Computed values

We ran r2SCAN+D3 on YCrO4 [I41/amd] (remark: D3 may have made this false) and found that its spin magnetic moment μS on the chromium atom is 0.80 Bohr magnetons.
We ran rVV10 on B2 ScPd and found that its cell parameter a is 3.326 Å. Experiment gives it a = 3.283 Å (experimental lattice constant quoted from earlier work).
When monoclinic Al2Mo3O12 is calculated with HSEsol, the mean atomic volume is 15.0 Å³/atom.
We ran PBE0 on YAG (Y3Al5O12) [Ia-3d, #230] (remark: of the electrons alone, at long wavelengths) and found that its optical refractive index is 1.81 and its optical birefringence is 0.000. When it is measured, the refractive index is 1.832 (garnet, single crystal, at 589 nm, undoped, colorless).
When CePt [Cmcm, #63] is calculated with PBE0, the mean atomic volume is 24.6 Å³/atom. When it is measured, the volume is 23.78 Å³/atom (diffraction).
When Nb2CAs MAX phase is calculated with SCAN, the K0 is 217 GPa. As measured, it has a bulk modulus of 224 GPa (MAX phase).
When In [I4/mmm] is calculated with B3LYP, the cell parameter a is 3.347 Å and the c-axis lattice parameter is 5.249 Å. In the lab, it shows a = 3.25, c = 4.95 Å (tetragonal).
When LBO (LiB3O5) [Pna21, #33] is calculated with AM05, the cell parameter a is 8.462 Å, the unit cell dimension b is 7.377 Å and the c-axis lattice parameter is 5.233 Å. When it is measured, a = 8.478, b = 7.398, c = 5.22 Å (98 K, diffraction, on the paper's own axes).
We ran HSEsol on D022 TiAl3 and found that its cell parameter a is 3.795 Å and its c-axis lattice parameter is 8.551 Å. Measurements on TiAl3 (I4/mmm) find a = 3.849 Å (tetragonal).
When CuH [P63mc, #186] is calculated with B3LYP, the K0 is 89 GPa. When it is measured, the bulk modulus is 72.5 GPa (298 K, DAC XRD compression).
When α-Mg3Bi2 [P-3m1] is calculated with HSE06, corrected for spin-orbit coupling, the E_f is -0.29 eV/atom. In the lab, it shows a formation enthalpy of -126.8 kJ/mol.
We ran rev-vdW-DF2 on olivine-type Mg2GeSe4 and found that its E_f is -0.85 eV/atom.
When GdPt [Pnma, #62] is calculated with LDA (remark: in its own antiferromagnetic order), the magnetic moment per atom is 0.00 μB per atom. Experimentally, GdPt (Pnma) has a saturation moment per atom of 3.35 μB (polycrystal, 4.2 K, spontaneous magnetization).
We ran r²SCAN on orthorhombic ZnAs and found that its mean atomic volume is 19.4 Å³/atom. Experimentally, ZnAs (Pbca) has a volume of 19.49 Å³/atom (300 K, diffraction).
We ran r2SCAN+D4 on rhombohedral Sb2Te3 [R-3m] and found that its K0 is 28 GPa. As measured, it has a bulk modulus of 40 GPa (equation of state with B' = 4.0).
We ran vdW-DF2 on full-Heusler Ru2MnSi and found that its E_f is -0.28 eV/atom.